Simulation summary

When Ca2N (space group R-3m) is calculated with OFR2, the isotropic shear modulus is 16.8 GPa, the isotropic Young's modulus is 43.8 GPa, the isotropic Poisson's ratio is 0.306, the elastic constant C11 is 108 GPa, the elastic constant C12 is 29.7 GPa and the elastic constant C13 is 6.4 GPa.

As measured, Fe2Lu (Fd-3m) has a = 7.217 Å. When C15 Fe2Lu (space group Fd-3m) is calculated with AM05, the lattice constant a is 7.000 Å.